Calculated properties

Au2Co7Sn3 (P3m1) by PET-OMat-S (machine-learned potential) -> elastic constant C11 205.1 GPa, elastic constant C12 113.5 GPa, elastic constant C13 102.6 GPa, elastic constant C33 120.6 GPa, elastic constant C44 24.97 GPa
GaGeSbTe4 (No. 119) by PBEsol -> near-Fermi-level density of states (DOS, window half-width ≈ 0.2 eV) 0.488 states/eV per atom
SrMgGe (No. 216), lattice parameters set to CaMgGe values by PBE -> hole effective mass mh* harmonically averaged over directions 0.499 m0
Nb5C6 (No. 193) by PET-OMat-S (machine-learned potential) (remark: without LO-TO splitting) -> highest phonon wavenumber at q = 0 (without LO–TO splitting) 679 cm⁻¹
MgCdTi2O6 (No. 146), +2.4% strain applied along the [1-100] axis by SevenNet-l3i5 (machine-learned potential) -> atomic volume 11.4 Å3/atom
Na4CuPdF8 (No. 2), (001) plane strained biaxially by +2.4% by MACE-MPA-0+D3(BJ) (machine-learned potential) -> atomic volume 13.3 Å3/atom
RbKSn2O3 (No. 166), (0001) plane strained biaxially by -0.5% by PBE -> atomic volume 23.7 Å3/atom
ordered Hf0.2Zr0.8O2 (No. 139), (001) plane strained biaxially by -1.5% by PBEsol -> length of lattice vector a 3.523 Å, lattice parameter c 25.45 Å, volumetric mass density 7.399 g cm⁻³, average nearest-neighbor distance 2.171 Å, shortest O nearest-neighbour distance 2.163 Å, longest O–neighbour distance in the first coordination sphere 2.176 Å
rock-salt LiBr, at 0.5 GPa by HSE06 -> computed bandgap 6.30 eV; vs experimental value: LiBr (rock salt, Fm-3m) at ambient pressure: band gap = 7.6 eV (mostly low-temperature values)
CPb9 (No. 82) by SevenNet-l3i5 (machine-learned potential) (remark: doubtful: it relaxed to a cell whose proportions differ from the given one's by over 8%) -> elastic constant C11 39.04 GPa, elastic constant C12 42.42 GPa, elastic constant C13 34.76 GPa, elastic constant C33 34.82 GPa, elastic constant C44 0.93 GPa
NiSi2 (I4/mmm) by r²SCAN -> near-Fermi-level density of states (DOS, window half-width ≈ 0.2 eV) 0.468 states/eV per atom, average Fermi velocity 6.807 10⁵ m/s, energy difference ΔE with respect to the fluorite structure 457.0 meV per atom
ZrMoN2 (No. 166) by PET-OMAD-S (machine-learned potential) -> atomic volume 10.7 Å3/atom
gray selenium (Se) by AM05 -> VRH shear modulus G 14.83 GPa, E_VRH 35.55 GPa, elastic constant C11 24.79 GPa, elastic constant C12 5.63 GPa, elastic constant C13 18.64 GPa; vs experimental value: shear modulus = 6.6 GPa (trigonal gray, polycrystal), Young's modulus = 23.4 GPa (hexagonal, isotropic average of single-crystal elastic constants, ultrasonics), C11 = 18.6 GPa (trigonal, single crystal, 298 K), C12 = 7.1 GPa (hexagonal, single crystal, 300 K), C13 = 26.2 GPa (hexagonal, single crystal, 300 K)
Au3Cd3AlAs (No. 25), lattice parameters set to Pt3Cd3AlAs values by PBEsol -> computed bandgap 0.00 eV
InBPSb (No. 160) by PBE+D3(BJ) -> E_f 0.12 eV per atom
SnGeSiN4 (No. 6), (100) plane strained biaxially by +3% by PBE -> hole effective mass mh* harmonically averaged over directions 1.381 m0, strain energy per atom 19.41 meV per atom, average in-plane stress (σxx + σyy)/2 (tensile > 0) 7.801 GPa
defect chalcopyrite CdGa2Se4 (I-4) by PBE+D3 -> hole effective mass mh* harmonically averaged over directions 0.327 m0
MnRhNiSn (F-43m), at 10 GPa by PBEsol -> net magnetic moment μ 1.03 μB per atom; vs experimental value: MnRhNiSn (L2_1 Heusler, Fm-3m) at ambient pressure: saturation moment per atom = 1.01 μB
PdCo3 (No. 187) by PBE -> volumetric mass density 9.660 g cm⁻³, average nearest-neighbor distance 2.493 Å, length of lattice vector a 2.607 Å, lattice parameter c 8.269 Å, average of the 12 shortest interatomic distances from the Pd site 2.635 Å
ordered In0.25Ga0.75N (No. 156), +1% equibiaxial strain in (0001), other strain components zero by PBE0@PBE -> computed bandgap 2.21 eV; vs experimental value: In0.25Ga0.75N (alloy, wurtzite, P63mc): band gap = 2.71 eV (film, spectroscopic ellipsometry)
ordered Hf0.25Zr0.75S2 (No. 111), at 1.5 GPa by PBE -> length of lattice vector a 6.245 Å, lattice parameter c 6.250 Å, volumetric mass density 4.828 g cm⁻³, average nearest-neighbor distance 2.536 Å, shortest S nearest-neighbour distance 2.453 Å, longest S–neighbour distance in the first coordination sphere 2.601 Å
InBiGaAlSb4 (No. 39) by PBEsol -> atomic volume 33.6 Å3/atom
RuTe2 (Pa-3) by LDA (remark: doubtful) -> VRH shear modulus G 86.07 GPa, E_VRH 212.0 GPa, elastic constant C11 274.5 GPa, elastic constant C12 60.20 GPa, elastic constant C44 74.31 GPa, VRH Poisson's ratio 0.232
Ga3AlAs4 (Pmm2) by SevenNet-l3i5 (machine-learned potential) -> E_f -0.39 eV per atom